DFT results

Formula & Symmetry & Case & Method & Remark & Result & lab value \\
\hline
Zn$_3$Mg$_3$S$_5$Se & P1 & +2.4% uniaxial deformation along [100], cell otherwise fixed & DFT-r2SCAN & - & theoretical band gap 3.07 eV & - \\
YPt2Ni & P4/mmm & - & DFT-r2SCAN & - & N(E) within ~0.2 eV of E$_F$ 0.621 states/eV per atom; ⟨v$_F$⟩ 3.625 10⁵ m/s; spin polarization around the Fermi energy -63.59 %; VRH shear modulus G 73.20 GPa; Young's modulus E in the Hill approximation 191.6 GPa; C11 236.2 GPa & - \\
ThSi2-type yttrium disilicide & - & under biaxial strain of +3.6% in the (001) plane, other dimensions fixed & DFT-HSE06 & - & N(E) within ~0.2 eV of E$_F$ 0.334 states/eV per atom; strain energy 27.40 meV atom⁻¹; average in-plane stress (tensile positive) 5.867 GPa & - \\
BeHg5Te6 & P3m1 & - & DFT-PBEsol & - & VRH shear modulus G 14.48 GPa; Young's modulus E in the Hill approximation 39.09 GPa; C11 59.43 GPa; C12 34.95 GPa; C13 29.87 GPa; C33 85.00 GPa & - \\
Al$_5$Ni$_3$PtCo & I4mm & +3% (001) biaxial strain & DFT-PBEsol & - & theoretical band gap 0.00 eV & - \\
Cd7ZnS7Se & R3m & - & SevenNet-l3i5 (machine-learned potential) & - & enthalpy of formation -0.66 eV atom⁻¹ & - \\
LiCa & Pm-3m & - & DFT-r2SCAN & - & C44 11.23 GPa; Poisson's ratio (Hill) 0.266; longitudinal wave velocity of the polycrystalline aggregate 4.860 km s⁻¹; shear sound speed (polycrystalline) 2.747 km s⁻¹; Debye temperature from elastic constants 286.0 K & - \\
TaHfW2 & Fm-3m & - & PET-MAD-S 1.6 (machine-learned potential) & - & lowest optical phonon frequency at Γ (imaginary shown as negative) 115.0 cm^-1 & - \\
RhSrBaH$_5$ & Imm2 & uniaxially strained by +1.2% along [100] & DFT-r2SCAN & - & harmonic mean of the directional hole effective masses 1.754 m0; strain energy 0.232 meV atom⁻¹; σ (uniaxial, tension positive) 0.552 GPa & - \\
GaHg$_2$NaS$_4$ & I-42m & +0.75% (001) biaxial strain & DFT-HSE06 & - & electron effective mass m* 0.16 m0 & - \\
Ni$_3$PdGeSi$_3$ & R3 & - & DFT-PBEsol & - & atomic volume 12.3 A^3/atom & - \\
ReMo$_4$S$_9$Te & Cm & -1.6% (001) biaxial strain & rVV10 & - & largest Re–ligand distance in the first coordination shell 2.430 angstrom; perpendicular strain ε$_⊥$ along the (001) normal 1.619 % & - \\
SnAs$_2$O$_7$ & P6$_3$/m & - & DFT-PBEsol & - & harmonic mean of the directional hole effective masses 2.576 m0 & - \\
HgPb$_3$Se$_4$ & P1 & - & AM05 & doubtful: it includes the strain energy of another functional's geometry & enthalpy of formation -0.47 eV atom⁻¹ & - \\
TiCu2Al & Fm-3m & - & BEEF-vdW & - & N(E) within ~0.4 eV of E$_F$ 0.489 states/eV per atom & - \\
TiMnIr6 & P-6m2 & - & OFR2 & - & N(E) within ~0.2 eV of E$_F$ 0.786 states/eV per atom; spin polarization around the Fermi energy 36.15 %; maximum atom-resolved spin moment 2.363 Bohr magnetons & - \\
Zn$_3$Cu$_2$MgSi$_2$ & P3m1 & - & DFT-PBEsol & - & N(E) within ~0.2 eV of E$_F$ 0.283 states/eV per atom & - \\
Hf3AlN2 & Immm & - & DFT-HSE06 & - & N(E) within ~0.2 eV of E$_F$ 0.235 states/eV per atom & - \\
RuCaC & P4/nmm & lattice parameters set to CaFeC values & DFT (LDA) & - & N(E) within ~0.2 eV of E$_F$ 0.657 states/eV per atom & - \\
PtFe5 & C2/m & spins ferromagnetic & DFT-HSE06 & - & magnetic moment 2.56 μ_B/atom & - \\
ZnN6 & C2 & at 4 GPa & DFT-r2SCAN & - & atomic volume 11.8 A^3/atom & - \\
SmSeF & P4/nmm & lattice parameters set to SmSF values & DFT-PBEsol & - & N(E) within ~0.2 eV of E$_F$ 2.996 states/eV per atom; spin polarization around the Fermi energy 95.17 %; maximum atom-resolved spin moment 5.150 Bohr magnetons & - \\
krypton (Kr) & Fm-3m & at a pressure of 1 GPa & HSE06+D3 & - & atomic volume 42.5 A^3/atom & - \\
WTa$_3$CN$_2$ & Imm2 & - & DFT-r2SCAN & doubtful: two programs disagree under PBEsol & extinction coefficient at 589 nm 3.375; extinction coefficient at 193 nm 2.042 & - \\
Bi$_2$NiMn$_6$ & P-62m & under biaxial strain of -3% in the (10-10) plane, other dimensions fixed & DFT-PBEsol & doubtful & spin polarization around the Fermi energy 22.04 % & - \\
C$_8$H$_8$OSe$_2$ & P-1 & at a pressure of 0.5 GPa & DFT (LDA) & doubtful & electron effective mass m* 4.27 m0 & - \\
CuV$_2$ & Fmmm & +2.4% (001) biaxial strain & DFT-PBEsol & doubtful: the k-mesh, or the interpolation on it, may be too coarse & N(E) within ~0.2 eV of E$_F$ 0.886 states/eV per atom & - \\
TaYN$_2$O & P4mm & at a pressure of 5 GPa & DFT-HSE06 & - & theoretical direct band gap 2.234 eV; harmonic mean of the directional hole effective masses 0.453 m0 & TaYN2O (alloy, Pnma) at ambient pressure: band gap 2.1 eV (diffuse reflectance) \\
AlPtTa$_6$ & Pm-3 & lattice parameters set to V$_6$PtAl values & DFT-PBEsol & - & theoretical band gap 0.00 eV & - \\
Pd$_2$MnTa & I4/mmm & - & DFT (LDA) & not the ground state & enthalpy of formation -0.25 eV atom⁻¹ & - \\
C$_8$H$_8$P$_2$Se$_2$ & C2/c & at a pressure of 3 GPa & rVV10 & - & lattice constant a 9.538 angstrom; cell length b 13.08 angstrom; cell length c 9.181 angstrom; ρ 2.433 g/cm³; mean nearest-neighbor separation 1.294 angstrom; first-shell ⟨d⟩ at the P site 1.425 angstrom & - \\
ScAuAg & P4/mmm & - & DFT-r2SCAN & - & N(E) within ~0.2 eV of E$_F$ 0.372 states/eV per atom; VRH shear modulus G 43.75 GPa; Young's modulus E in the Hill approximation 116.5 GPa; C11 137.6 GPa; C12 110.2 GPa; C13 85.19 GPa & - \\